First-principles data

B2 TiCu (Pm-3m), started as CsCl type
functional: DFT (r2SCAN)
remark: doubtful
density of states within about 0.2 eV of the Fermi level: 0.547 states/eV per atom
spin polarisation near the Fermi level: -15.77 %

InScYN3 (C2/m), C2/m order with 57% unlike pairs
functional: rSCAN
remark: doubtful: it includes the strain energy of another functional's geometry
energy relative to the C2/m order with 71% unlike pairs: -13.93 meV/atom

NbO2 (niobium dioxide) (P-3m1)
functional: PBE+D3(BJ)
volume: 12.6 Å³ per atom
experiment: NbO2 (I41/a): volume 11.68 Å³/atom (diffraction)

PbZrBa2O6 (P4/mmm)
functional: RPBE
remark: doubtful
hole mass (harmonic mean over directions): 1.535 m_e

SnSi2Ge3 (Imm2)
functional: HSE06@PBE
computed band gap: 0.78 eV

Zr2MoN3 (P-3m1)
functional: DFT-PBE
energy of formation: -1.20 eV per atom

Bi2Te2Se, two-dimensional (2D) nanosheet, -1% biaxial strain in its plane
functional: PET-OMat-S+D3(BJ) (machine-learned potential)
lowest optical phonon at the zone centre (negative if imaginary): 38.00 cm⁻¹

HfSeTe, two-dimensional (2D) nanosheet
functional: DFT-PBE
density of states within about 0.2 eV of the Fermi level: 0.172 states/eV per atom

tetragonal potassium hexachlorostannate (P4/mnc), -1.5% uniaxial strain along [001]
functional: DFT (r2SCAN)
energy relative to the unstrained cell: 0.355 meV/atom
uniaxial stress, positive in tension: -0.214 GPa

orthorhombic BTO
functional: revPBE
computed band gap: 2.45 eV
experiment: BaTiO3 (tetragonal perovskite): band gap 3.2 eV (approximate value)

ordered Ga0.5Al0.5N (R3m)
functional: DFT (r2SCAN)
computed band gap: 3.53 eV

Zr2ScKO6 (P4/mmm)
functional: MACE-MPA-0+D3(BJ) (machine-learned potential)
energy of formation: -3.00 eV per atom

SiC (silicon carbide) (P-6m2)
functional: DFT-PBE
density of states within about 0.2 eV of the Fermi level: 0.285 states/eV per atom
mean Fermi velocity: 10.78 10⁵ m/s
energy relative to the R3m structure: 1305 meV/atom

Pb3Sn2CGe4 (R3m)
functional: PET-MAD-S 1.6 (machine-learned potential)
volume: 28.2 Å³ per atom

CdPbSe2 (R-3m)
functional: hybrid DFT (HSE06)
computed band gap: 1.02 eV

V2PtNa6F18 (P1)
functional: DFT (r2SCAN)
computed gap between filled and empty bands at the mesh's k-points, which can be wider than the band gap (0 if under 0.1 eV): 0.82 eV

GaMn3Li2O8 (R-3m)
functional: DFT-PBEsol
net moment: 0.57 μB per atom

ordered In0.2Al0.8P0.4As0.6 (R3m), +2% uniaxial strain along [0001], other dimensions held
functional: DFT-PBEsol
mean electron mass: 0.33 electron masses

w-aluminum nitride
functional: DFT-PBE
static permittivity: 8.6
experiment: static permittivity 8.8 (at 10 GHz)

C15 V2Ta (Fd-3m), -1% uniaxial strain along [001]
functional: DFT-PBEsol
remark: without LO-TO splitting
top optical phonon: 374 cm⁻¹

Sr2TiSnO6 (P4/mmm), on the lattice of Ba2TiSnO6
functional: rigid-ion Morse (force field)
remark: without LO-TO splitting
top optical phonon: 723 cm⁻¹

Mn2P (dimanganese phosphide) (P-62m)
functional: DFT-PBE
volume: 11.6 Å³ per atom
experiment: volume 12.26 Å³/atom (diffraction)

Ti (titanium) (Fm-3m)
functional: DFT-PBEsol
bulk modulus: 114 GPa
experiment: Ti (P63/mmc): bulk modulus 106 GPa (298 K)

chalcopyrite ZnGeAs2 (I-42d)
functional: WC
elastic constant C44: 50.91 GPa
Poisson's ratio (Hill average): 0.277
longitudinal speed of sound in a polycrystal: 4.906 km/s
transverse speed of sound in a polycrystal: 2.725 km/s
elastic Debye temperature: 318.7 K
experiment: transverse speed of sound 2.73 km/s, Debye temperature 263 K (from elastic constants)